CdSbS2Br (C2/m): theory against experiment

Volume: calculated: r²SCAN+rVV10 24.52 Å³/atom; vdW-DF 26.99 Å³/atom; PET-OMat-S+D3(BJ) (machine-learned potential) 24.15 Å³/atom; GGA-PBEsol 23.88 Å³/atom; HSE06+D3 23.51 Å³/atom; MACE-MPA-0 (machine-learned potential) 26.41 Å³/atom; r²SCAN+D4 24.7 Å³/atom; r²SCAN+rVV10+SOC 24.53 Å³/atom; AM05 24.52 Å³/atom; PET-OMAD-S (machine-learned potential) 23.91 Å³/atom; LDA 23.1 Å³/atom; PET-MAD-S 1.6 (machine-learned potential) 25.34 Å³/atom; r²SCAN 25.28 Å³/atom; GGA-PBE 25.82 Å³/atom | lab: 24.56 Å³/atom (293 K, diffraction)